Crystal & Space group & experimental value & Theory & Remark & Result \\
\hline
Hf$_{2}$SnC MAX phase & - & Young's modulus 237 GPa (211 MAX phase) & r²SCAN & - & isotropic shear modulus 93.5 GPa; isotropic Young's modulus 232 GPa; isotropic Poisson's ratio 0.238; C$_{11}$ 259 GPa; C$_{12}$ 66.2 GPa; C$_{13}$ 104 GPa \\
zinc-blende AlP & F$\bar{4}$3m & - & r2SCAN+D3 & - & isotropic shear modulus 51.7 GPa; isotropic Young's modulus 131 GPa; isotropic Poisson's ratio 0.265; C$_{11}$ 139 GPa; C$_{12}$ 69.5 GPa; C$_{13}$ 69.5 GPa \\
cubanite (CuFe$_{2}$S$_{3}$) & Pnma & - & AM05 & it relaxed far from the starting structure & isotropic shear modulus 29.9 GPa; isotropic Young's modulus 77.3 GPa; isotropic Poisson's ratio 0.293; C$_{11}$ 134 GPa; C$_{12}$ 22.1 GPa; C$_{13}$ 40.3 GPa \\
LiGaO$_{2}$ (lithium gallium oxide) & Pna2$_{1}$ & - & r2SCAN+D4 & - & isotropic shear modulus 50.7 GPa; isotropic Young's modulus 130 GPa; isotropic Poisson's ratio 0.279; C$_{11}$ 184 GPa; C$_{12}$ 75.7 GPa; C$_{13}$ 58.8 GPa \\
monoclinic ZrO$_{2}$ & P2$_{1}$/c & shear modulus 96 GPa (monoclinic, polycrystal, 298 K), Young's modulus 244 GPa (monoclinic, polycrystal, 298 K), Poisson's ratio 0.3 (monoclinic, ceramic) & HSE06+D3 & - & isotropic shear modulus 98.8 GPa; isotropic Young's modulus 249 GPa; isotropic Poisson's ratio 0.260; C$_{11}$ 316 GPa; C$_{12}$ 177 GPa; C$_{13}$ 72.5 GPa \\
LaB$_{6}$ (lanthanum boride) & Pm$\bar{3}$m & Young's modulus 479 GPa (298 K), Poisson's ratio 0.2, C11 453.3 GPa (single crystal, 300 K, sound velocity), C12 18 GPa (single crystal, 200 K, ultrasonic) & revTPSS & - & isotropic shear modulus 136 GPa; isotropic Young's modulus 326 GPa; isotropic Poisson's ratio 0.198; C$_{11}$ 489 GPa; C$_{12}$ 25.8 GPa; C$_{13}$ 25.8 GPa \\
paraelectric SbSI & - & - & vdW-DF3-opt2 & - & isotropic shear modulus 12.5 GPa; isotropic Young's modulus 31.6 GPa; isotropic Poisson's ratio 0.266; C$_{11}$ 34.8 GPa; C$_{12}$ 11.9 GPa; C$_{13}$ 10.3 GPa \\
LaPdBi & F-43m & Young's modulus 83 GPa (half-Heusler, polycrystal, spark plasma sintered, PEM) & B3LYP & - & isotropic shear modulus 31.1 GPa; isotropic Young's modulus 80.7 GPa; isotropic Poisson's ratio 0.300; C$_{11}$ 114 GPa; C$_{12}$ 43.9 GPa; C$_{13}$ 43.9 GPa \\
FeCr$_{2}$O$_{4}$ (iron chromium oxide) & Fd$\bar{3}$m & shear modulus 104.9 GPa (chromite, spinel, single crystal, 298 K), C11 322.5 GPa (chromite, single crystal, 298 K), C12 144 GPa (chromite, spinel, single crystal, 298 K) & HSE & - & isotropic shear modulus 69.1 GPa; isotropic Young's modulus 186 GPa; isotropic Poisson's ratio 0.343; C$_{11}$ 258 GPa; C$_{12}$ 166 GPa; C$_{13}$ 166 GPa \\
BaMgF4 & Cmc21 & shear modulus 33.18 GPa (orthorhombic, 293 K, Hill average of single-crystal constants, ultrasonic pulse), Poisson's ratio 0.269 (orthorhombic, 293 K, Hill average of measured single-crystal constants, ultrasonic pulse) & GGA-PBE & - & isotropic shear modulus 28.3 GPa; isotropic Young's modulus 72.8 GPa; isotropic Poisson's ratio 0.287; C$_{11}$ 125 GPa; C$_{12}$ 33.6 GPa; C$_{13}$ 61.5 GPa \\
YBCO (Ba2YCu3O7) & - & shear modulus 38.5 GPa (291 K, bulk YBCO with microcracks), Young's modulus 189 GPa (orthorhombic, 300 K, TSMG-textured, AFM force spectroscopy), Poisson's ratio 0.163 (4.2% porosity, nominal oxygen content) & HSEsol & - & isotropic shear modulus 69.7 GPa; isotropic Young's modulus 178 GPa; isotropic Poisson's ratio 0.276; C$_{11}$ 262 GPa; C$_{12}$ 131 GPa; C$_{13}$ 67.1 GPa \\
CoSb$_{3}$ (cobalt antimonide) & Im$\bar{3}$ & shear modulus 57 GPa (skutterudite, 298 K, 95% dense), Young's modulus 148 GPa (ultrasound and nanoindentation), Poisson's ratio 0.23 (skutterudite, 298 K, 99% dense) & BEEF-vdW & - & isotropic shear modulus 54.4 GPa; isotropic Young's modulus 132 GPa; isotropic Poisson's ratio 0.213; C$_{11}$ 167 GPa; C$_{12}$ 31.5 GPa; C$_{13}$ 31.5 GPa \\
NaBH4 & P42/nmc & - & BLYP & - & isotropic shear modulus 7.25 GPa; isotropic Young's modulus 19.0 GPa; isotropic Poisson's ratio 0.312 \\
filled skutterudite LaRu$_{4}$P$_{12}$ & - & - & r²SCAN & - & isotropic shear modulus 111 GPa; isotropic Young's modulus 274 GPa; C$_{11}$ 318 GPa; C$_{33}$ 318 GPa \\
rock-salt MgS & Fm$\bar{3}$m & - & LAK & - & isotropic shear modulus 58.0 GPa; isotropic Young's modulus 140 GPa; isotropic Poisson's ratio 0.211; C$_{11}$ 147 GPa; C$_{12}$ 48.0 GPa; C$_{13}$ 48.0 GPa \\
rock-salt YbS & - & - & AM05 & - & isotropic shear modulus 56.4 GPa; isotropic Young's modulus 133 GPa; isotropic Poisson's ratio 0.177; C$_{11}$ 188 GPa; C$_{12}$ 8.9 GPa; C$_{13}$ 8.9 GPa \\
LiYF4 & I41/a & shear modulus 32 GPa, Young's modulus 75.8 GPa (tetragonal), Poisson's ratio 0.33 (laser rod material), C11 121 GPa (ultrasonic), C12 60.9 GPa (tetragonal, single crystal, 298 K), C13 52.6 GPa (tetragonal, single crystal, 298 K) & r2SCAN+D3 & - & isotropic shear modulus 33.4 GPa; isotropic Young's modulus 89.3 GPa; isotropic Poisson's ratio 0.334; C$_{11}$ 129 GPa; C$_{12}$ 59.5 GPa; C$_{13}$ 67.0 GPa \\
α-Dy & - & shear modulus 24.7 GPa (α, hexagonal), Young's modulus 63.4 GPa (polycrystal, 298 K), Poisson's ratio 0.243 (derived from other measured elastic data), C11 74.3 GPa (single crystal, 300 K), C12 26.2 GPa (hcp, single crystal, 298 K), C13 22.33 GPa (hexagonal, single crystal, 298 K) & LAK & - & isotropic shear modulus 30.2 GPa; isotropic Young's modulus 73.6 GPa; isotropic Poisson's ratio 0.217; C$_{11}$ 86.9 GPa; C$_{12}$ 29.4 GPa; C$_{13}$ 17.8 GPa \\
B2 TiCo & - & shear modulus 54 GPa, Young's modulus 143 GPa, C11 203 GPa (rectangular parallelepiped resonance), C12 129 GPa (rectangular parallelepiped resonance) & GGA-PBE & - & isotropic shear modulus 68.3 GPa; isotropic Young's modulus 180 GPa; isotropic Poisson's ratio 0.321; C$_{11}$ 259 GPa; C$_{12}$ 122 GPa; C$_{13}$ 122 GPa \\
KCl (potassium chloride) & - & shear modulus 9.4 GPa (sylvite, isotropic polycrystal average), Young's modulus 25 GPa (cubic, 293 K, polycrystalline average calculated from single-crystal elastic data), Poisson's ratio 0.274 (300 K, isotropic average from elastic constants), C11 39.8 GPa (rock-salt, single crystal, 293 K), C12 7.05 GPa (sylvite, single crystal, 298 K) & rVV10 & - & isotropic shear modulus 10.8 GPa; isotropic Young's modulus 27.8 GPa; isotropic Poisson's ratio 0.282; C$_{11}$ 52.5 GPa; C$_{12}$ 5.7 GPa; C$_{13}$ 5.7 GPa \\
diopside (CaMgSi2O6) & C2/c & shear modulus 72.7 GPa (Brillouin scattering), Young's modulus 165 GPa (diopside, polycrystal, quasi-isotropic average), Poisson's ratio 0.25 (diopside, isotropic Voigt-Reuss-Hill average from single-crystal elastic constants) & HSE & - & isotropic shear modulus 69.5 GPa; isotropic Young's modulus 172 GPa; isotropic Poisson's ratio 0.235; C$_{11}$ 201 GPa; C$_{12}$ 68.2 GPa; C$_{13}$ 54.9 GPa \\
rock-salt HfN & - & shear modulus 202 GPa (cubic), Young's modulus 498 GPa (rock salt, orientation average from single-crystal elastic constants), Poisson's ratio 0.25 (cubic), C11 679 GPa (295 K, neutron scattering), C12 119 GPa (295 K, neutron scattering) & revPBE+D3 & - & isotropic shear modulus 164 GPa; isotropic Young's modulus 411 GPa; isotropic Poisson's ratio 0.254; C$_{11}$ 630 GPa; C$_{12}$ 103 GPa; C$_{13}$ 103 GPa \\
terbium iron garnet (Tb$_{3}$Fe$_{5}$O$_{12}$) & - & - & optB88-vdW & - & isotropic shear modulus 69.0 GPa; isotropic Young's modulus 181 GPa; isotropic Poisson's ratio 0.308; C$_{11}$ 251 GPa; C$_{12}$ 110 GPa; C$_{13}$ 110 GPa \\
cubic BaZrO3 & Pm-3m & shear modulus 97.2 GPa (polycrystal, 96% dense, 298 K), Young's modulus 243 GPa, Poisson's ratio 0.31 & revPBE & - & isotropic shear modulus 88.2 GPa; isotropic Young's modulus 219 GPa; isotropic Poisson's ratio 0.242; C$_{11}$ 273 GPa; C$_{12}$ 75.9 GPa; C$_{13}$ 75.9 GPa \\